Simulation summary

PdCuSn$_{6}$ [#2] / PET-OMat-S (machine-learned potential) / shear modulus (Hill average) 12.96 GPa / Young's modulus (Hill average) 36.03 GPa / Poisson's ratio (Hill average) 0.390 / longitudinal speed of sound in a polycrystal 3.099 km/s / transverse speed of sound in a polycrystal 1.316 km/s / elastic Debye temperature 152.6 K
Ca$_{2}$MgO$_{3}$ [#71] / r²SCAN / shear modulus (Hill average) 86.91 GPa / Young's modulus (Hill average) 212.2 GPa / Poisson's ratio (Hill average) 0.221 / longitudinal speed of sound in a polycrystal 8.428 km/s / transverse speed of sound in a polycrystal 5.044 km/s
ZrAgZn2 [Fm-3m] / PBEsol (remark: without LO-TO splitting) / top optical phonon 215 cm-1
AlN [F-43m] / HSE06 (remark: doubtful) / hole mass (harmonic mean over directions) 0.653 m_e
Sn$_{2}$HgBi$_{2}$ [#139] / optB86b-vdW / energy of formation 0.10 eV/atom
C$_{8}$H$_{5}$BrN$_{2}$O$_{6}$ [#2] / r2SCAN+D3(BJ) (remark: doubtful) / mean electron mass 8.05 m_e
Nb$_{2}$TiN$_{3}$ [#71], under biaxial strain of +3% in the (100) plane, other dimensions fixed / PBEsol / density of states within about 0.2 eV of the Fermi level 0.463 states/eV per atom / energy relative to the unstrained cell 38.88 meV/atom / mean in-plane stress, positive in tension 19.42 GPa
C2N4O4S3 [C2/c], -2% biaxial strain in the (001) plane / r2SCAN+D3(BJ) / volume 14.5 Å³/atom; vs observed: unstrained C2N4O4S3 (C2/c): volume 15.61 Å³/atom (293 K, diffraction)
SrNiS3 [P63/mmc] / MS2 (remark: doubtful: it includes the strain energy of another functional's geometry) / energy of formation -0.96 eV/atom
Cu3AsSe4 [Fmm2] / HSE06 / density of states within about 0.4 eV of the Fermi level 0.111 states/eV per atom
CdAl$_{4}$P$_{4}$Se [#160] / PET-OMat-S (machine-learned potential) / energy of formation -0.59 eV/atom
thortveitite-type Sc2Ge2O7 [C2/m] / r²SCAN / volume 12.6 Å³/atom